First-principles data

SnPb₂SiO₈ (P2)
functional: SevenNet-l3i5 (machine-learned potential)
formation enthalpy: -1.39 eV atom⁻¹

CaZnCr₄S₈ (F4̄3m)
functional: PET-OMat-S (machine-learned potential)
formation enthalpy: -0.88 eV atom⁻¹

Pb4SnSe5 (I4/mmm)
functional: DFT (PBEsol)
formation enthalpy: -0.52 eV atom⁻¹

CaY2Te3Se (Pm)
functional: DFT (PBEsol)
formation enthalpy: -1.58 eV atom⁻¹

Ba₂Ca₂HfTi₃O₁₂ (P4̄)
functional: r2SCAN meta-GGA
remark: doubtful: it includes the strain energy of another functional's geometry
formation enthalpy: -3.44 eV atom⁻¹

L12 MnNi3 (Pm-3m)
functional: DFT (PBEsol)
remark: doubtful: it includes the strain energy of another functional's geometry
formation enthalpy: -0.08 eV atom⁻¹

RbAgHfTe₃ (P2₁/m)
functional: DFT (PBEsol)
formation enthalpy: -0.75 eV atom⁻¹

tetragonal lanthanum carbide
functional: PET-MAD-S 1.6 (machine-learned potential)
formation enthalpy: -0.39 eV atom⁻¹
experiment: formation enthalpy = -17 kcal/mol (298 K)

ordered Cd₀.₈Hg₀.₂Te (Imm2)
functional: DFT (PBEsol)
formation enthalpy: -0.32 eV atom⁻¹

BaGa₂Au₃ (P3̄m1)
functional: DFT-LDA
formation enthalpy: -0.50 eV atom⁻¹

CdHgSSe (R3m)
functional: SCAN
remark: doubtful: it includes the strain energy of another functional's geometry
formation enthalpy: -0.46 eV atom⁻¹

KMgAs (P6₃mc)
functional: PET-OMat-S (machine-learned potential)
formation enthalpy: -0.49 eV atom⁻¹

Co₃Ni₅Ge₅Si₃ (Pm)
functional: PW91
remark: doubtful: it includes the strain energy of another functional's geometry
formation enthalpy: -0.35 eV atom⁻¹

GeBiSbSe4 (R3m)
functional: DFT-LDA
formation enthalpy: -0.24 eV atom⁻¹

Ba₂S₃ (I4₁md)
functional: optB88-vdW
remark: doubtful: it includes the strain energy of another functional's geometry
formation enthalpy: -1.92 eV atom⁻¹

OsSnS (Pmn21)
functional: DFT (PBEsol)
formation enthalpy: -0.23 eV atom⁻¹

ordered In₁.₅Ga₀.₅O₃ (R3)
functional: DFT (PBEsol)
formation enthalpy: -1.72 eV atom⁻¹

Sn₂Ge₂CSi₇ (Cm)
functional: r2SCAN meta-GGA
remark: doubtful: it includes the strain energy of another functional's geometry
formation enthalpy: 0.28 eV atom⁻¹

hexagonal lanthanum oxysulphide
functional: DFT (PBE)
formation enthalpy: -3.17 eV atom⁻¹
experiment: formation enthalpy = -1724 kJ/mol (powder, average of compiled experimental values)

vacancy-ordered double perovskite cesium hexabromotellurate(IV)
functional: PET-OMAD-S (machine-learned potential)
formation enthalpy: -1.23 eV atom⁻¹

ordered Mg₃Sb₁.₅As₀.₅ (R3̄m)
functional: PET-OMat-S (machine-learned potential)
formation enthalpy: -0.29 eV atom⁻¹

Hf3Nb5C2N6 (Amm2)
functional: DFT (PBE)
formation enthalpy: -1.20 eV atom⁻¹

NaMoO₃ (R3̄c)
functional: DFT (PBEsol)
formation enthalpy: -2.14 eV atom⁻¹

rutile germanium(IV) oxide (P4₂/mnm)
functional: PBE+D3(BJ)
formation enthalpy: -1.59 eV atom⁻¹
experiment: formation enthalpy = -580.1 kJ/mol (298.15 K)

ZrHf2SiO8 (Pmmm)
functional: AM05
formation enthalpy: -3.13 eV atom⁻¹

SnSTe (P3m1)
functional: DFT-LDA
remark: doubtful: it includes the strain energy of another functional's geometry
formation enthalpy: -0.24 eV atom⁻¹

inverse perovskite Ba₃PbO (Pm3̄m)
functional: DFT (PBE)
formation enthalpy: -1.36 eV atom⁻¹

Sc2AlInO6 (R3)
functional: DFT (PBE)
formation enthalpy: -2.85 eV atom⁻¹

ZrWMo₂Se₂Te₆ (Pm)
functional: DFT-LDA
remark: doubtful: it includes the strain energy of another functional's geometry
formation enthalpy: -0.41 eV atom⁻¹

YInScAlN₄ (P2/m)
functional: PET-OMat-S+D3(BJ) (machine-learned potential)
formation enthalpy: -1.23 eV atom⁻¹

CoIrNi₂Si₈ (R3̄m)
functional: DFT (PBE)
remark: doubtful: it includes the strain energy of another functional's geometry
formation enthalpy: -0.41 eV atom⁻¹

Ta2Nb3Mo (P-3m1)
functional: DFT (PBE)
remark: doubtful: it includes the strain energy of another functional's geometry
formation enthalpy: -0.02 eV atom⁻¹